- D022 TiAl₃ (I4/mmm): r2SCAN volume 15.6 Å³/atom
- LiAg7 (Fm-3m), on the lattice of LiPt7: PBEsol electron-phonon coupling constant λ 0.117, electrons' mean free path at 300 K 44.37 nm
- trigonal ordered In₀.₅Al₀.₅P (P3m1): PBEsol volume 22.8 Å³/atom
- otavite (CdCO₃) (R3̄c): r2SCAN formation energy -1.52 eV/atom [experiment: formation enthalpy -750.6 kJ/mol (otavite, 298 K)]
- kotulskite (PdTe): PET-OMAD-S (machine-learned potential) bulk modulus 109 GPa
- cubic BAs (F4̄3m), biaxial ε∥ = -1.6%, (111) plane: GFN1-xTB (tight binding) volume 12.7 Å³/atom [experiment: unstrained BAs (F-43m): volume 13.63 Å³/atom (diffraction)]
- zinc-blende ZnO: PBEsol highest zone-centre vibration of the computed cell 528.4 cm⁻¹
- rhombohedral ordered Cd₀.₅Hg₀.₅S (R3m): PET-OMAD-S (machine-learned potential) elastic constant C44 13.74 GPa, Poisson's ratio (Hill average) 0.378, longitudinal speed of sound in a polycrystal 3.582 km/s, transverse speed of sound in a polycrystal 1.585 km/s, elastic Debye temperature 182.1 K
- TiPdGe (F-43m): LDA formation energy -0.69 eV/atom
- Li (Im-3m): AM05 density of states within about 0.2 eV of the Fermi level 0.484 states/eV per atom, mean Fermi velocity 8.330 10⁵ m/s, shear modulus (Hill average) 4.18 GPa, Young's modulus (Hill average) 11.36 GPa, elastic constant C11 14.29 GPa, elastic constant C12 12.90 GPa [experiment: shear modulus 4.23 GPa (bcc), Young's modulus 10.7 GPa (298 K, Hill average of elastic constants measured by nanoindentation), C11 13.1 GPa (A2, single crystal, 298 K, adiabatic), C12 11.3 GPa (single crystal, 298 K)]
- cubic NaLi₂Sb (Fm3̄m): WC electron effective mass 0.27 m_e
- vacancy-ordered double perovskite Rb₂WCl₆: PBEsol density of states within about 0.2 eV of the Fermi level 1.181 states/eV per atom, shear modulus (Hill average) 7.74 GPa, Young's modulus (Hill average) 19.79 GPa, elastic constant C11 22.36 GPa, elastic constant C12 11.10 GPa, elastic constant C44 9.59 GPa
- rhombohedral ordered Sc₀.₇₅Ga₀.₂₅N (R3̄m): PBEsol density 5.035 g/cm³, mean distance to the nearest neighbour 2.198 Å, lattice constant a 3.137 Å, lattice constant c 30.25 Å, mean distance from the Ga site to its 6 nearest neighbours 2.161 Å
- trigonal TaHfC₂ (P3̄m1): SevenNet-0 (machine-learned potential) volume 12.3 Å³/atom
- cubic CsAu (Pm3̄m), -2.4% strain applied along the [001] axis: HSE06@PBE computed smallest direct gap 1.485 eV
- orthorhombic InGaBAs₃ (Imm2): PBEsol elastic Debye temperature 323.4 K